Crystal  Symmetry  Case  Theory  Result  measured
hcp Co  P63/mmc  -4.5% biaxial strain in the (0001) plane, other dimensions held  r2SCAN meta-GGA  DOS near E_F (about ±0.2 eV) 0.744 states/eV per atom; average Fermi velocity 3.926 10⁵ m/s; spin polarization near E_F -69.91 %; maximum local spin moment 1.891 μ_B  unstrained Co (P63/mmc): ordered moment 1.71 μB (powder, for Co)
ThTc₂Si₂  I4/mmm  (001) biaxial strain, ε = +1.6%  r2SCAN+SOC  DOS near E_F (about ±0.2 eV) 0.713 states/eV per atom; average of the two in-plane principal stresses (tension taken as positive) 2.816 GPa  -